[GGA-PBEsol] ZnAuTi₄ (space group P4/mmm): electronic DOS in a window of about ±0.2 eV centered on the Fermi energy = 0.702 states/eV per atom, Voigt–Reuss–Hill shear modulus = 60.01 GPa, Young's modulus (Voigt–Reuss–Hill average) = 156.9 GPa, c11 = 214.2 GPa, c12 = 71.04 GPa, c13 = 124.7 GPa
[MACE-MPA-0 (machine-learned potential)] Ta₂Si (space group P-3m1), -3% (10-10) biaxial strain: E_strain = 21.76 meV/atom, mean in-plane stress σ∥ (positive = tensile) = -7.342 GPa
[LDA] SnAlGe₂C₃N (space group Pm): formation energy = 0.1 eV/atom
[HSE06] NbGaO₄ (space group I-4), uniaxial [110] strain of +2%: average volume per atom = 25 Å³/atom; vs experiment: unstrained NbGaO4 (C2): volume 12.59 Å³/atom (diffraction)